Calculations on B2 RuGa in Pm-3m with HSE06 yield a spin magnetic moment of Ru of 0.00 μ_B.
Measurements on LiGaS2 (Pna21) find a band gap of 4.15 eV. With r²SCAN0, we obtain for lithium gallium sulfide (LiGaS<sub>2</sub>) in Pna2<sub>1</sub> (structure relaxed at the r²SCAN level) a calculated energy gap of 5.26 eV.
Calculations on SrSeO4 in P21/c with HSE06 yield a calculated energy gap of 6.07 eV.
Measurements on PdS (P42/m) find a = 6.43, c = 6.63 Å (tetragonal). With r2SCAN, we obtain for vysotskite (palladium(II) sulfide) in P4<sub>2</sub>/m a lattice parameter along the a axis of 6.489 Å and a unit cell dimension c of 6.637 Å.
In the lab, KIn(TeO3)2 (Pnma) shows a = 13.304, b = 5.834, c = 8.251 Å (298 K, diffraction, on the paper's own axes). Calculations on KIn(TeO<sub>3</sub>)<sub>2</sub> in Pnma with revPBE+D3 yield a lattice parameter along the a axis of 13.262 Å, a unit cell dimension b of 5.920 Å and a unit cell dimension c of 8.239 Å.
In the lab, K2ReH9 (P-62m) shows a volume of 12.30 Å³/atom (diffraction). Calculations on potassium nonahydridorhenate(VII) (K<sub>2</sub>ReH<sub>9</sub>) in P-62m with BLYP yield an atomic volume of 13.1 A^3/atom.
Measurements on NaCl (Fm-3m) find a volume of 22.43 Å³/atom (diffraction). Calculations on table salt (NaCl) with SCAN yield an atomic volume of 21.5 A^3/atom.
As measured, TlS (I4/mcm) has a formation enthalpy of -52.72 kJ/mol (298 K). With revPBE, we obtain for tetragonal thallium monosulfide in I4/mcm an enthalpy of formation of -0.18 eV atom⁻¹.